Compound & Symmetry & System & Method & Remark & Computed electronic band gap [eV] & measured \\
\hline
zincite (ZnO) & - & +1% uniaxial strain along [0001] & PBEsol & - & 0.6 & unstrained ZnO (P63mc): band gap = 3.4 eV (0 K) \\
MoSO$_6$ & Pmn2$_1$, No. 31 & at 0.5 GPa & LDA & - & 0.0 & - \\
In$_3$Al$_2$P$_5$ & I-4m2, No. 119 & -1% biaxial strain in the (001) plane & PBEsol & - & 1.2 & In3Al2P5 (alloy, P63mc): band gap = 2.23 eV (nanostructure, 300 K, photoluminescence) \\
Ba$_2$TiSnO$_6$ & Amm2, No. 38 & +2.4% uniaxial strain along [100], other dimensions held & HSE06 & - & 3.5 & - \\
GaScAl$_2$O$_6$ & Pmma, No. 51 & Pmma order with 33% unlike pairs & AM05 & - & 2.6 & - \\
cubic perovskite PbTiO$_3$ & - & at 8 GPa & PBEsol & - & 1.5 & - \\
chalcopyrite AgGaS$_2$ & I-42d, No. 122 & +2% biaxial strain in the (001) plane & HSE06@PBE & - & 2.1 & unstrained AgGaS2 (I-42d): band gap = 2.73 eV (direct) \\
4H-SiC & P6$_3$mc, No. 186 & -0.75% biaxial strain in the (0001) plane & GW (G₀W₀@PBE) & - & 3.0 & unstrained SiC (4H, P63mc): band gap = 3.3 eV (indirect) \\
ScGaO$_3$ & R3c, No. 161 & - & PBEsol & - & 3.9 & - \\
Hf2SnGeO8 & Cmm2 & - & PBEsol & - & 2.5 & - \\
HfO$_2$ & C2/m, No. 12 & on the lattice of TiO2 & PBE & - & 4.9 & unstrained HfO2 (P21/c): band gap = 5.9 eV \\
Pb$_5$C$_4$Ge & R3m, No. 160 & - & rVV10 & - & 0.0 & - \\
CdZn$_2$Al$_2$O$_6$ & R3m, No. 160 & - & HSE06 & - & 2.2 & - \\
Si & C2/m, No. 12 & +1.6% biaxial strain in the (001) plane & GFN1-xTB (tight binding) & - & 0.3 & unstrained Si (diamond cubic, Fd-3m): band gap = 1.12 eV (300 K, absorptance spectroscopy with Tauc analysis) \\
Ga$_2$AlAs$_3$ & P3m1, No. 156 & on the lattice of Ga2AlP3 & r2SCAN+D3(BJ) & - & 1.4 & - \\
HfZr$_2$TiO$_8$ & P2, No. 3 & P2 order with 75% unlike pairs & PBEsol+U & - & 3.1 & - \\
Tl2Ga2SeTe3 & Fmm2 & -1% biaxial strain in the (100) plane & LDA & - & 0.0 & - \\
Sn$_2$Ge$_3$Se$_3$Te$_2$ & R3m, No. 160 & -1.2% uniaxial strain along [010] & HSE06 & doubtful: the step to a band edge, which was taken from another method's bands, may not hold here & 0.2 & - \\
Si$_3$P$_4$ & Fd-3m, No. 227 & - & PBE & - & 0.0 & - \\
PdNiGe$_2$ & P2$_1$/c, No. 14 & +3% biaxial strain in the (001) plane & PBE & - & 0.0 & - \\
InGaSe2 & - & sheet, on the lattice of InGaS2 & PBEsol & - & 1.7 & - \\
Li8HfO6 & R-3 & - & HSE06@PBE & - & 7.2 & - \\
In$_2$GaAlN$_4$ & P2$_1$, No. 4 & +4.5% shear strain between [100] and [010] & HSE06 & - & 1.9 & - \\
Y$_3$TaO$_7$ & Cmmm, No. 65 & - & PBE & - & 3.4 & - \\